First-principles data

Task: estimate the HSEsol+SOC result for Mg2AuIn (space group Fm-3m).
Answer: calculated band gap 0.00 eV

Q: What does r²SCAN give for rhombohedral AlAuS2 (space group No. 166)?
A: The calculated band gap is 2.00 eV.

Q: What does HSE06 give for trigonal Zn5CdS4Se2 (space group No. 156) (on the lattice of MgZn5S4Se2)?
A: The calculated band gap is 1.93 eV.

Q: What does r²SCAN+D3(BJ) give for tetragonal ordered Mg0.5Cd0.25Zn0.25O (space group No. 121) (+2.4% biaxial strain in the (001) plane, other dimensions held)?
A: The calculated band gap is 1.84 eV.

Task: estimate the GW (G0W0 from PBE) result for cubic perovskite HgCsF3 (-3.6% biaxial strain in the (111) plane).
Answer: calculated band gap 2.42 eV

Task: estimate the PBEsol result for monoclinic ordered AuAlS0.5Se1.5 (space group No. 5).
Answer: calculated band gap 1.59 eV

Task: estimate the r²SCAN result for orthorhombic La2Zn (space group No. 63).
Answer: calculated band gap 0.00 eV

Q: What does TM give for Mg2PH (space group R-3m)?
A: The calculated band gap is 1.85 eV.

Task: estimate the vdW-DF-cx result for W2RhCu (space group I4/mmm).
Answer: calculated band gap 0.00 eV

Task: estimate the LDA result for trigonal InSrNaF6 (space group No. 149).
Answer: calculated band gap 5.58 eV

Task: estimate the r²SCAN result for orthorhombic Zn4SnSe5 (space group No. 44).
Answer: calculated band gap 1.09 eV

Task: estimate the SCAN+rVV10 result for trigonal PtSn2Te6 (space group No. 164).
Answer: calculated band gap 0.00 eV

Task: estimate the TASK result for cubic AgLuFr2Br6 (space group No. 225) (-1.5% uniaxial strain along [110]).
Answer: calculated band gap 4.60 eV

Q: What does rMGGAC give for rhombohedral CdSrO2 (space group No. 166)?
A: The calculated band gap is 2.53 eV.

Task: estimate the r²SCAN result for rhombohedral In3ScSe6 (space group No. 146) (on the lattice of ScIn3S6).
Answer: calculated band gap 1.38 eV

Task: estimate the HSE06 result for trigonal Zn2MgF6 (space group No. 162) (at 12 GPa).
Answer: calculated band gap 7.33 eV

Q: What does HSE06 give for orthorhombic NbZrCN (space group No. 51)?
A: The calculated band gap is 0.00 eV.

Task: estimate the HSE12s result for ZrGa2-type Al2Ti.
Answer: calculated band gap 0.00 eV

Task: estimate the HSE06 result for orthorhombic ordered In0.75Al0.25P0.25As0.75 (space group No. 25) (at 2 GPa).
Answer: calculated band gap 1.21 eV

Q: What does TM give for chalcopyrite BeGeN2 (+2.4% biaxial strain in the (001) plane)?
A: The calculated band gap is 2.94 eV.
Measurements on unstrained BeGeN2 (Pmc21) find a band gap of 4.9 eV (powder, diffuse reflectance).

Task: estimate the r²SCAN result for orthorhombic HgLaS2 (space group No. 51).
Answer: calculated band gap 0.00 eV

Task: estimate the PBEsol+SOC result for YErC4 (space group Cmmm) (on the lattice of LaYC4).
Answer: calculated band gap 0.00 eV

Q: What does HSE06 give for tetragonal SnZnCu2S4 (space group No. 82) (+1.2% biaxial strain in the (001) plane)?
A: The calculated band gap is 1.39 eV.

Task: estimate the HSE06 result for half-Heusler NbIrGe (space group F-43m) (+3% uniaxial strain along [111], other dimensions held).
Answer: calculated band gap 1.25 eV

Q: What does HSE06 give for TaZrMo4 (space group F-43m) (on the lattice of HfZrMo4)?
A: The calculated band gap is 0.00 eV.

Q: What does HSE06 give for low cristobalite (SiO2) (-0.5% biaxial strain in the (001) plane)?
A: The calculated band gap is 7.45 eV.
Experimentally, unstrained SiO2 (amorphous, fused silica) has a band gap of 9.0 eV (298 K).

Q: What does HSE06 give for tetragonal ordered AlP0.2As0.8 (space group No. 82)?
A: The calculated band gap is 2.11 eV.

Task: estimate the HISS result for β-BaZn2As2 (space group I4/mmm).
Answer: calculated band gap 0.51 eV
In experiments on it, the band gap is 0.23 eV (tetragonal ThCr2Si2-type (beta), ceramic, four-probe dc conductivity).

Task: estimate the r²SCAN result for LiLa2AuO2Te2 (space group P-4m2) (+1.5% biaxial strain in the (001) plane, other dimensions held).
Answer: calculated band gap 1.60 eV

Task: estimate the HSE12s result for tetragonal PtIr2Zr (space group No. 123).
Answer: calculated band gap 0.00 eV

Task: estimate the WC result for tetragonal Ru5TiSi4 (space group No. 123).
Answer: calculated band gap 0.00 eV

Task: estimate the BEEF-vdW result for rhombohedral Sn2HfSe6 (space group No. 148).
Answer: calculated band gap 0.37 eV